Ti5Ir (C2/m, #12) by HSE06 → volume 16.2 Å³ per atom
AgSc2AlO5 (P3m1, #156) by r²SCAN (remark: doubtful: it includes the strain energy of another functional's geometry) → formation energy -2.79 eV per atom
Sr4CaZn (P4/mmm, #123) by PBEsol → density of states within about 0.2 eV of the Fermi level 1.130 states/eV per atom
Ca4Ir2Pt2AlGa (C2, #5) by MACE-MPA-0 (machine-learned potential) → formation energy -0.81 eV per atom
SrNbNO2 (P4/mmm) by LAK → calculated smallest direct gap 0.337 eV; vs experimental value: SrNbNO2 (alloy, I4/mcm): band gap 1.9 eV (optical absorption edge)
SnMoS4 (P2/m) by LDA (VWN) → density of states within about 0.2 eV of the Fermi level 0.411 states/eV per atom
Mg3Au2Zn (Cmmm, #65), ε_[010] = -3%, uniaxial by r²SCAN → energy relative to the unstrained cell 4.766 meV/atom, uniaxial stress, positive in tension -2.734 GPa
Zr2PtS6 (C2/m, #12), at p = 6 GPa by rVV10 → calculated band gap 0.59 eV
ScSb3Se6 (R-3m, #166), +1% (0001) biaxial strain by HSE06 → calculated smallest direct gap 0.415 eV
kesterite-type copper zinc germanium sulfide, ε_[110] = -2%, uniaxial by HSE06 → calculated band gap 1.99 eV; vs experimental value: unstrained Cu2ZnGeS4 (I-4): band gap 2.07 eV (300 K, optical transmission)
NbW3Se6Te2 (P-6m2, #187), uniaxially strained by +1.6% along [1-100], zero transverse strain by mBEEF → density of states within about 0.4 eV of the Fermi level 0.242 states/eV per atom
Ni2Cu2InSn (P-6m2, #187) by PBEsol → density of states within about 0.2 eV of the Fermi level 0.344 states/eV per atom, shear modulus (Hill average) 24.45 GPa, Young's modulus (Hill average) 69.41 GPa, elastic constant C11 195.9 GPa, elastic constant C12 183.6 GPa, elastic constant C13 62.91 GPa